Computed values

We ran CAM-B3LYP on BaCdO2 in P3121 and found that its G<sub>VRH</sub> is 22.51 GPa, its modulus of elasticity (Hill average) is 61.59 GPa, its second-order elastic constant C<sub>11</sub> is 115.6 GPa, its second-order elastic constant C<sub>12</sub> is 73.12 GPa, its second-order elastic constant C<sub>13</sub> is 56.33 GPa and its second-order elastic constant C<sub>33</sub> is 103.8 GPa. We ran WC on Al<sub>2</sub>BP<sub>2</sub>As in P3m1 and found that its m<sub>e</sub>* is 0.34 m_e. We ran HSE06 on V4Si3Ge in R3 and found that its electronic DOS in a window of about ±0.2 eV centered on the Fermi energy is 0.308 states/eV per atom. When SnPt<sub>3</sub> in P6<sub>3</sub>/mmc is calculated with optPBE-vdW, the volume per atom is 17 Å³ per atom. In experiments on SnPt3 (Pm-3m), the volume is 16.00 Å³/atom (diffraction). We ran r2SCAN+SOC on V<sub>2</sub>Hf<sub>2</sub>CN<sub>2</sub> in Imm2 and found that its formation enthalpy is -1.1 eV atom⁻¹. When CaAl<sub>2</sub>S<sub>4</sub> (calcium thioaluminate) in R-3m (+3% [1-100]/[0001] shear strain) is calculated with DD-PBE0, the calculated minimum vertical band gap is 3.283 eV. In experiments on CaAl2S4 (Fddd), the optical gap is 4.83 eV (at 13 K, by optical absorption, on a single crystal). We ran PET-OMAD-S (machine-learned potential) on ZrCu2Zn in Fm-3m and found that its G<sub>VRH</sub> is 33.92 GPa, its modulus of elasticity (Hill average) is 93.47 GPa, its second-order elastic constant C<sub>11</sub> is 154.1 GPa, its second-order elastic constant C<sub>12</sub> is 114.0 GPa, its second-order elastic constant C<sub>44</sub> is 48.18 GPa and its Hill-averaged Poisson ratio is 0.378. We ran r2SCAN on MoSi<sub>3</sub>C<sub>4</sub> in Cm and found that its volume per atom is 11 Å³ per atom. When V<sub>3</sub>B<sub>4</sub> in Immm (+2% axial strain in the [100] direction) is calculated with r2SCAN (remark: without LO-TO splitting), the ω<sub>max</sub>(Γ) is 904 cm⁻¹. We ran r2SCAN on Al<sub>5</sub>In<sub>2</sub>As<sub>5</sub>Sb<sub>2</sub> in R3m and found that its lattice constant a is 4.202 Å, its c is 72.02 Å, its density is 4.445 g/cm³ and its average nearest-neighbor distance ⟨d<sub>NN</sub>⟩ is 2.501 Å. When PtGa2S4 in C2/m is calculated with r2SCAN+rVV10 (remark: doubtful: a missing or small moment may come from starting with too little spin, or none), the formation enthalpy is -0.6 eV atom⁻¹. When Fe<sub>2</sub>Mn in Cmcm ((100) biaxial strain, ε = -2.4%) is calculated with mBEEF, the calculated VBM–CBM gap is 0.0 eV.